- hexagonal ordered Si₀.₅Ge₀.₅(11-20) slab (P-6m2), d_slab = 11.7 Å, hydrogen termination: PBE ionization potential 4.5 eV
- HfTi2N3 (P-3m1), Zr substituting for Hf, 25% Zr: PBEsol lattice constant a 3.056 Å, lattice constant c 14.91 Å, mean distance from the doped site to its 6 nearest neighbours 2.240 Å, change in volume per atom 0.323 %
- rhombohedral BiRuO₃ (R3c): SevenNet-l3i5 (machine-learned potential) bulk modulus 138 GPa
- tetragonal WMoGe₂Si₂(110) slab (P4mm), film thickness 7.0 Å: PBE (remark: doubtful) density of states within about 0.2 eV of the Fermi level 0.692 states/eV per atom
- monoclinic ordered Ti₁.₅Zr₁.₅N₂ (Cm): PBE (remark: doubtful: it includes the strain energy of another functional's geometry) energy of formation -1.3 eV per atom
- monoclinic ordered GeS₀.₅Se₀.₅ (P2₁/m), sheet, 1 ML: r2SCAN ionization potential 4.8 eV [measured: GeS0.5Se0.5 (alloy, Pnma): ionisation energy 5.6 eV (XPS)]
- monoclinic CoCu (C2/m): LDA net moment 0.7 μB per atom
- PbFCl-type BaFCl(100) slab, film thickness 6.6 Å: vdW-DF-cx ionization potential 5.8 eV
- MoReS2Se2 (Cm): PBE+D3(BJ) volume 18 Å³ per atom
- tetragonal ZrGeO₄ (I-4m2): rigid-ion Morse (force field) (remark: doubtful: it relaxed to a cell whose proportions differ from the given one's by over 8%) volume 12 Å³ per atom [measured: ZrGeO4 (I41/a): volume 10.41 Å³/atom (diffraction)]
- monoclinic Al₄B₄N₇As (Pm), C-for-N substitution (site 2 of 7), dopant: C, 3.57%: r²SCAN+rVV10 lattice constant a 7.010 Å, lattice constant b 2.857 Å, lattice constant c 9.902 Å, mean distance from the doped site to its nearest neighbour 1.466 Å, change in volume per atom 0.987 %
- SiO2 (P1), N substituting for O (site 1 of 8), 1 in 16: HSE06@PBE calculated widest gap near the Fermi level 3.346 eV, calculated gap between filled and empty levels 3.116 eV, net spin moment of the cell 1 μB, largest spin moment on one atom 0.285 μB [measured: undoped SiO2 (phase not stated): band gap 9.0 eV (300 K)]
- BiSb3STe5 (Cm): PBE+D3 (remark: doubtful: the gap is so narrow that the bands may be crossed or inverted) calculated band gap 0.0 eV
- HfMoC (P3m1), B substituting for C, 1 in 9: RPBE (remark: doubtful: it includes the strain energy of another functional's geometry) substitution energy 0.6 eV
- rutile WO₂ (P4₂/mnm): PBE density of states within about 0.2 eV of the Fermi level 0.302 states/eV per atom
- Sn4S5Se2Te (Cm), As substituting for Se, 1 in 4: PBE substitution energy 1.3 eV
- TiCoSb (R3m), Te substituting for Sb, under -2% of biaxial strain in the (111) plane (on the ordered crystal's own axes), 1 in 8: PBEsol (remark: doubtful) net spin moment of the cell 0.441 μB, largest spin moment on one atom 0.047 μB
- tetragonal SrFe₂As₂(101) slab (I4/mmm), film thickness 7.5 Å: LDA net moment 0.6 μB per atom
- monoclinic InGa₃PAs₂Sb (Pm): PBEsol energy of mixing from Ga4PAs2Sb and In4PAs2Sb in the Pm structure 42.77 meV/atom
- monoclinic SnPbSi₄C₅Ge (Pm): PBE mean distance from Sn to its 4 nearest neighbours 2.195 Å, mean distance from Pb to its 4 nearest neighbours 2.372 Å
- GaBNP (Pmn21), Mn substituting for B, 1 in 8: LDA net spin moment of the cell 2 μB, largest spin moment on one atom 1.776 μB
- rhombohedral MnSbS₃ (R-3), neutral vacancy on the S sublattice, 30-atom host supercell, chemical potentials taken from the elemental phases: rVV10 defect formation energy 1.0 eV
- cubic diamond (C), (111) face, d_slab = 22.7 Å, hydrogen termination: PBE ionization potential 3.4 eV
- cubic MgZnAl₄O₈ (F-43m): MS2 (remark: doubtful: it includes the strain energy of another functional's geometry) energy of mixing from ZnAl2O4 and MgAl2O4 in the Fd-3m structure -1.859 meV/atom